1. AlSb [Cmcm, no. 63]: r2SCAN (remark: doubtful: it relaxed to a cell whose proportions differ from the given one's by over 8%) mean atomic volume 25 Å3/atom [measured: AlSb (F-43m): volume 28.86 Å³/atom (diffraction)]
2. InAlSe2 [Cm, no. 8], substitutional zinc on the aluminum site (site 3 of 3), 16.7% Zn: PBE+D3(BJ) (remark: doubtful: the moment doesn't fit the electron count, so bands are partly filled on this k-mesh) calculated energy separation between the highest filled and lowest empty states 0.000 eV
3. BaPd2SbBi [Pmm2, no. 25], substitutional gold on the palladium site (site 1 of 4), 12.5% Au: PBE density of states within about 0.4 eV of the Fermi energy 0.503 states/eV per atom
4. TaNb3C4 [P-6m2], neutral B interstitial, 32-atom cell, from the pure elements: PBEsol defect formation enthalpy ΔH_f 2.1 eV